Simulation summary

LAK run on tetragonal Fe₂Mn [I4/mmm], uniaxial strain ∥ [110]: -1.5% finished: density of states within about 0.2 eV of the Fermi level = 0.746 states/eV per atom, mean Fermi velocity = 4.081 10⁵ m/s, spin polarisation near the Fermi level = -63.18 %, largest spin moment on one atom = 3.730 μB
PBEsol run on TaVSe5 [I4mm], at 3 GPa finished: lattice constant a = 6.577 Å, lattice constant c = 10.94 Å, density = 4.399 g/cm³, mean distance to the nearest neighbour = 2.291 Å, shortest distance from Se to its first shell of neighbours = 2.222 Å, longest distance from Se to its first shell of neighbours = 2.424 Å
LDA run on GeSSe, two-dimensional crystal, in-plane ε_xx = ε_yy = +1% (remark: doubtful: the gap is so narrow that the bands may be crossed or inverted) finished: calculated smallest direct gap = 0.619 eV
PBE run on monoclinic YSc₆InN₈ [C2/m] finished: hole mass (harmonic mean over directions) = 0.385 m_e
r2SCAN+rVV10 run on monoclinic SnGeSSe [Pm], under biaxial strain of -1.5% in the (001) plane finished: lattice constant a = 4.447 Å, lattice constant b = 3.817 Å, lattice constant c = 11.21 Å, density = 5.276 g/cm³, mean distance to the nearest neighbour = 2.547 Å, shortest distance from S to its first shell of neighbours = 2.438 Å
rigid-ion Morse (force field) run on rhombohedral zinc zirconate [R3c] (remark: without LO-TO splitting) finished: highest zone-center phonon frequency = 866 cm-1
LDA run on Sr4Ga2PN [Amm2] finished: density of states within about 0.2 eV of the Fermi level = 0.465 states/eV per atom
PBE+D3(BJ) run on indium(III) phosphide finished: volume = 25.5 Å³/atom; vs lab value: volume = 25.03 Å³/atom (diffraction)
BLYP run on tetragonal RbMg₂AsSe [I4̄m2] (remark: doubtful) finished: hole mass (harmonic mean over directions) = 1.002 m_e
r²SCAN run on monoclinic Ti₃N₂O₃ [Cm], under biaxial strain of -0.5% in the (010) plane finished: calculated band gap = 1.99 eV
PBE run on rhombohedral ordered Mg₀.₅Zn₀.₅O [R3̄m], under biaxial strain of -1% in the (0001) plane finished: hole mass (harmonic mean over directions) = 1.160 m_e, energy relative to the unstrained cell = 2.275 meV/atom, mean in-plane stress, positive in tension = -3.477 GPa
PBEsol run on tetragonal ThTc₂Si₂ [I4/mmm], under biaxial strain of +1.6% in the (001) plane finished: density of states within about 0.2 eV of the Fermi level = 0.914 states/eV per atom, mean in-plane stress, positive in tension = 1.369 GPa
PBEsol run on AlGa3N2Sb2 [Cm], at 3 GPa finished: lattice constant a = 11.86 Å, lattice constant b = 3.059 Å, lattice constant c = 8.621 Å, density = 6.262 g/cm³, mean distance to the nearest neighbour = 2.132 Å, shortest distance from Al to its first shell of neighbours = 1.922 Å
PBE+U run on rhombohedral CuInF₄ [R3̄m] finished: calculated band gap = 0.00 eV
r²SCAN run on cubic La₂ScAlO₆ [Fm3̄m] finished: mean electron effective mass = 0.61 m_e
PBE run on Na4MgAu [I422] finished: formation energy = -0.11 eV/atom
PBEsol run on rhombohedral CdCoO₂ [R3̄m], under biaxial strain of +3.6% in the (0001) plane finished: volume = 11.2 Å³/atom
revTPSS run on orthorhombic Zr₂VCo₃Si₃ [Amm2] finished: density of states within about 0.2 eV of the Fermi level = 0.754 states/eV per atom
TPSS run on NiCl2, sheet finished: electron affinity = 5.31 eV
SCAN run on monoclinic hafnia (remark: doubtful: it includes the strain energy of another functional's geometry) finished: formation energy = -3.93 eV/atom; vs lab value: formation enthalpy = -1145 kJ/mol (monoclinic)
PBE run on cubic nickel cobaltite [Fd3̄m] finished: density of states within about 0.4 eV of the Fermi level = 0.558 states/eV per atom, spin polarisation near the Fermi level = -63.47 %, largest spin moment on one atom = 1.283 μB
PBEsol run on triclinic CuPbF₆ [P1̄], +1.5% shear, axes [001] and [100] finished: net magnetic moment = 0.12 μB/atom
AM05 run on rhombohedral Hf₈C₅ [R3̄m] finished: density of states within about 0.4 eV of the Fermi level = 0.398 states/eV per atom
MACE-MPA-0 (machine-learned potential) run on orthorhombic MgZnGeO₄ [Imma], uniaxial strain ∥ [100]: -1% finished: energy relative to the unstrained cell = 0.668 meV/atom, uniaxial stress, positive in tension = -1.958 GPa